Computed values

compound, space group, case, theory, remark, result, lab value
Ba3ZnO4 (barium zinc oxide), P4/mmm, -, r2SCAN, -, bulk elastic modulus 74 GPa, -
CuBSe2, Pna21, -, r2SCAN+rVV10, -, magnetic moment 0.00 μB per atom, -
wurtzite BeS, P63mc, -, r2SCAN, -, bulk elastic modulus 97 GPa, BeS (F-43m): bulk modulus = 105 GPa
Mg6Zn4In3Te14 (magnesium zinc indium telluride), P-3m1, (0001) face, r2SCAN+rVV10, -, surface energy 0.33 J/m^2, -
Ti3In2Sn intermetallic, P4/mmm, -, r2SCAN, -, bulk elastic modulus 92 GPa, -
CsYH4, P4/nbm, -, r2SCAN, -, volumetric mass density 3.68 g/cm^3; cohesive energy 2.78 eV/atom, -
Heusler NdAg2In, -, -, r2SCAN, -, bulk elastic modulus 79 GPa, -
Pr3CBr5, C2/m, -, r2SCANh, 4f levels left out, theoretical band-gap energy 2.84 eV, -
MnAl3As4 (manganese aluminum arsenide), P-43m, (100) face, r2SCAN, -, surface energy 0.82 J/m^2, -
Mn4VN5 (manganese vanadium nitride), P6_3/mmc, "neutral N monovacancy, nitrogen chemical potential at its upper limit", r2SCAN, -, defect formation enthalpy ΔHf 0.73 eV, -
Lu2MoO6, C2/c, -, "the study of doping limits (r2SCAN, against HSE06's band edges)", -, EC − EF at the n-type doping limit 0.00 eV; p-type pinning energy relative to the VBM 1.33 eV, -
Ba4SrH4(CN2)3, Pba2, -, r2SCAN, -, cell volume per atom 17.1 Å3/atom, -
Mg11Zn4CrS16, I4/mmm, (103) surface, r2SCAN, -, surface energy 0.58 J/m^2, -
BaLu2O4 (barium lutetium oxide), Pnma, -, r2SCAN, -, cell volume per atom 14.8 Å3/atom, -
OsZnSi (osmium zinc silicide), Fdd2, -, DD-r2SCANH with spin-orbit coupling, -, theoretical band-gap energy 1.07 eV, -
Hf2TaW3 intermetallic, P6_3/mmc, (10-10) face, r2SCAN, -, surface energy 2.87 J/m^2, -
α-Y2TiO5, -, Ca-on-Y substitution, "the study of a defect (r2SCAN, against HSE06's band edges, with one trapped carrier's self-interaction removed)", -, dopant defect formation energy with EF at the centre of the gap 0.12 eV, -
TlVO3, Pc, -, r2SCAN, -, formation enthalpy -2.09 eV/atom, -
W2MoN3 (tungsten molybdenum nitride), P4/mmm, (100) face, r2SCAN, -, surface energy 2.02 J/m^2, -
Cs3BiO (cesium bismuth oxide), P3_1, (2-1-11) face, r2SCAN+rVV10, may be polar, surface energy 0.27 J/m^2, -
BiAs (bismuth arsenide), R32, nonmagnetic calculation, r2SCAN+rVV10, -, cell volume per atom 30.4 Å3/atom, -
CaYZn17 intermetallic, R3m, (11-20) face, r2SCAN, -, surface energy 1.12 J/m^2, -
Mg6O5(O2), P4/mmm, -, r2SCAN, -, formation enthalpy -2.57 eV/atom, -
Ca4Al2Sb2Se3, R-3m, -, r2SCAN, -, magnetic moment 0.00 μB per atom, -